First-principles data

HSE06 run on YCo₂Ga₂ in I4/mmm, No. 139 finished: calculated bandgap = 0.00 eV
PBEsol run on ScPtNS in P4/mmm, No. 123 (remark: doubtful: two programs disagree under PBEsol) finished: reflectance at 589 nm = 48.55 %, extinction coefficient k at 589 nm = 2.526
HSE06 run on V₂InO₆ in C2/m, No. 12, under biaxial strain of +2.25% in the (001) plane, other dimensions fixed finished: calculated bandgap = 0.00 eV
PBEsol run on Cr₂BiTe₆ in P3̄1m, No. 162 finished: mean atomic volume = 27.4 Å3/atom
HSE06+D3 run on C₈H₄As₂ in P2₁/c, No. 14 finished: mean atomic volume = 15.7 Å3/atom
MGGAC run on LaSiTe₃ in P3̄1m, No. 162 finished: calculated bandgap = 1.43 eV
HSE06 run on wurtz-stannite AgCd₂GaS₄ finished: calculated Eg (direct) = 2.248 eV [experiment: band gap = 2.28 eV (single crystal, 297 K, optical absorption edge)]
MN15-L run on MoRh₂Co in Cmcm, No. 63 (remark: doubtful) finished: magnetic moment per atom = 0.33 Bohr magnetons per atom
r²SCAN run on LaRuCoSi2 in I-4m2 finished: K0 = 124 GPa
Stillinger-Weber (force field) run on CdZn₅Se₄Te₂ in P31m, No. 157, -1.6% (0001) biaxial strain finished: energy difference ΔE with respect to the unstrained lattice = 5.797 meV per atom, ⟨σ∥⟩ (tension positive) = -2.336 GPa
PBEsol run on Li₂Si₃O₇ in Pbcm, No. 57, +0.8% [100] uniaxial strain finished: energy difference ΔE with respect to the unstrained lattice = 0.198 meV per atom, axial stress under uniaxial loading (tensile positive) = 0.661 GPa
MACE-MPA-0 (machine-learned potential) run on Pt4Cu3Sn in I4/mmm (remark: without LO-TO splitting) finished: highest phonon wavenumber at q = 0 (without LO–TO splitting) = 205 1/cm